DFT results

ordered LiMg0.5Hg0.5 (Fm-3m) by GGA-PBEsol => lowest q = 0 optical phonon frequency ν_opt (minus sign if imaginary) 148.3 cm^-1
InPbS2 (P4/mmm) by MACE-MPA-0 (machine-learned potential) => lowest q = 0 optical phonon frequency ν_opt (minus sign if imaginary) 24.97 cm^-1
C2GePb3 (I-4m2) by PET-OMAD-S (machine-learned potential) => lowest q = 0 optical phonon frequency ν_opt (minus sign if imaginary) 44.31 cm^-1
ordered AlAs0.5Sb0.5 (R3m) by PET-OMat-S (machine-learned potential) => lowest q = 0 optical phonon frequency ν_opt (minus sign if imaginary) 58.85 cm^-1
GaBNAs (R3m) by PET-OMat-S (machine-learned potential) => lowest q = 0 optical phonon frequency ν_opt (minus sign if imaginary) 125.0 cm^-1
Bi2Ga2InP (I-4m2) by PET-MAD-S 1.6 (machine-learned potential) => lowest q = 0 optical phonon frequency ν_opt (minus sign if imaginary) 30.89 cm^-1
wurtzite AsIn, biaxial ε_∥ = -4.5%, (0001) plane by r2SCAN+D4 => lowest q = 0 optical phonon frequency ν_opt (minus sign if imaginary) 36.60 cm^-1
Al4Se3S (P3m1) by PET-OMAD-S+D3(BJ) (machine-learned potential) => lowest q = 0 optical phonon frequency ν_opt (minus sign if imaginary) 30.56 cm^-1
IrCuAl2 (P4/mmm), -1% biaxial strain in the (100) plane by PET-OMat-S (machine-learned potential) => lowest q = 0 optical phonon frequency ν_opt (minus sign if imaginary) 114.4 cm^-1
ordered AlP0.5As0.5 (P-4m2), keeping the Ga2PAs lattice by r²SCAN => lowest q = 0 optical phonon frequency ν_opt (minus sign if imaginary) 133.0 cm^-1
pyrite-type PtSb2 by MACE-MPA-0 (machine-learned potential) => lowest q = 0 optical phonon frequency ν_opt (minus sign if imaginary) 63.89 cm^-1
Hg8S3Se3Te2 (P3m1) by Stillinger-Weber (force field) => lowest q = 0 optical phonon frequency ν_opt (minus sign if imaginary) 16.44 cm^-1
N2STi2 (Cmc21) by SevenNet-l3i5+D3(BJ) (machine-learned potential) => lowest q = 0 optical phonon frequency ν_opt (minus sign if imaginary) 73.22 cm^-1
MgSSeZn (P3m1), biaxial ε_∥ = -1.2%, (0001) plane by GGA-PBEsol => lowest q = 0 optical phonon frequency ν_opt (minus sign if imaginary) 66.76 cm^-1, mean clamped-ion dielectric constant 5.523, direction-averaged n(0) 2.350
rutile O2V by PET-OMat-S (machine-learned potential) (remark: doubtful: it relaxed to a cell whose proportions differ from the given one's by over 8%) => lowest q = 0 optical phonon frequency ν_opt (minus sign if imaginary) 174.9 cm^-1
In3PAs2 (Imm2) by LDA => lowest q = 0 optical phonon frequency ν_opt (minus sign if imaginary) 52.47 cm^-1
CCr2N2Nb (P3m1) by SevenNet-0 (machine-learned potential) => lowest q = 0 optical phonon frequency ν_opt (minus sign if imaginary) 10.49 cm^-1
stishovite (O2Si), at 3 GPa by GGA-PBE => lowest q = 0 optical phonon frequency ν_opt (minus sign if imaginary) 219.4 cm^-1, mean clamped-ion dielectric constant 3.453 [measured: O2Si (phase not stated) at ambient pressure: electronic permittivity 2.3 (square of refractive index)]
ZrTe2 (P-3m1), +2.25% biaxial strain in the (0001) plane, other dimensions held by PBE+D3(BJ) => lowest q = 0 optical phonon frequency ν_opt (minus sign if imaginary) 100.1 cm^-1
InS, ultrathin sheet, +4.5% uniaxial strain along the shortest lattice vector by GGA-PBE => lowest q = 0 optical phonon frequency ν_opt (minus sign if imaginary) 41.24 cm^-1
B1 CdO, +0.8% [110] uniaxial strain by PET-OMat-S (machine-learned potential) => lowest q = 0 optical phonon frequency ν_opt (minus sign if imaginary) 223.4 cm^-1
Al2O3 (R-3), -4.5% biaxial strain in (0001), no Poisson relaxation by GGA-PBE => lowest q = 0 optical phonon frequency ν_opt (minus sign if imaginary) 287.6 cm^-1, mean clamped-ion dielectric constant 3.066, direction-averaged n(0) 1.751, birefringence (n_e − n_o) -0.015 [measured: unstrained Al2O3 (phase not stated): electronic permittivity 3.1, refractive index 1.76 (mean index), size of the birefringence 0.008]
ordered In0.75Ga0.25 (Cmmm) by LDA => lowest q = 0 optical phonon frequency ν_opt (minus sign if imaginary) 20.69 cm^-1
ScFe5Sn2C2 (I4/mmm) by PET-OMat-S (machine-learned potential) (remark: not the ground state) => lowest q = 0 optical phonon frequency ν_opt (minus sign if imaginary) -58.49 cm^-1
Al6AsN5 (R32) by rVV10 => lowest q = 0 optical phonon frequency ν_opt (minus sign if imaginary) -147.2 cm^-1
WS2 (P63/mmc), +1.2% biaxial strain in the (0001) plane by PBE+D3(BJ) => lowest q = 0 optical phonon frequency ν_opt (minus sign if imaginary) 29.47 cm^-1, mean clamped-ion dielectric constant 11.74, direction-averaged n(0) 3.427 [measured: unstrained WS2 (3R, R3m): electronic permittivity 6.8 (along c, 77 K, derived from reflectance at 0.83 um, liquid-nitrogen temperature); unstrained WS2 (P63/mmc): refractive index 3.75 (at 1550 nm, in the basal plane, spectroscopic ellipsometry)]
AuLa (Cmcm), at 0.5 GPa by SevenNet-l3i5 (machine-learned potential) => lowest q = 0 optical phonon frequency ν_opt (minus sign if imaginary) 39.63 cm^-1
GaAlNP (P3m1), -3% uniaxial strain along [11-20] by GGA-PBE => lowest q = 0 optical phonon frequency ν_opt (minus sign if imaginary) 123.0 cm^-1
NbV (Cmmm), +0.75% shear strain between [100] and [001] by GGA-PBEsol => lowest q = 0 optical phonon frequency ν_opt (minus sign if imaginary) 152.4 cm^-1
YScInN3 (P3m1) by MACE-MPA-0 (machine-learned potential) => lowest q = 0 optical phonon frequency ν_opt (minus sign if imaginary) 79.09 cm^-1
Bi2Pd (I4/mmm), -3.6% [110] uniaxial strain by r2SCAN+rVV10 => lowest q = 0 optical phonon frequency ν_opt (minus sign if imaginary) 26.22 cm^-1
InO3Sc (R3c) by MACE-MPA-0+D3(BJ) (machine-learned potential) => lowest q = 0 optical phonon frequency ν_opt (minus sign if imaginary) 139.8 cm^-1